Simulation summary

PBE run on TaMoC₂ (P-6m2) finished: density of electronic states g(E) within roughly 0.4 eV on either side of the Fermi level = 0.507 states/eV per atom
r²SCAN run on LaCuGa3 (I4mm), neutral Ga-on-Cu antisite, 25-atom cell, from the pure elements finished: formation energy E_f = -0.01 eV
SCAN run on ordered Hf₀.₅Ti₀.₅O₂ (I4₁md), (110)-oriented surface, 4.7 Å film finished: E_vac − E_VBM = 8.22 eV
PBEsol run on C14 CaMg₂, Hf_{Ca} center, 1 in 12 finished: unit-cell parameter a = 6.142 Å, c = 9.892 Å, avg. dopant–NN distance (16 neighbors) = 3.528 Å, volumetric strain based on volume per atom = -2.496 %
PBE run on CrFeCoSi (F-43m) (remark: doubtful) finished: total magnetic moment per atom = 0.68 μB per atom [observed: CrFeCoSi (alloy, Fm-3m): saturation moment per atom = 0.705 μB (saturation magnetization)]
SevenNet-l3i5 (machine-learned potential) run on Zr₄TaC₅ (I4/mmm) (remark: without LO-TO splitting) finished: maximum zone-center phonon frequency (no LO-TO splitting) = 588 1/cm
PBEsol run on MgSiP₂ (Pna2₁) finished: volume = 20.8 Å³/atom [observed: MgSiP2 (I-42d): volume = 20.65 Å³/atom (diffraction)]
r²SCAN run on body-centered cubic Mo, (001)-oriented surface, 15.8 Å film finished: vacuum work function = 3.78 eV [observed: work function = 4.4 eV (single crystal, (001) face)]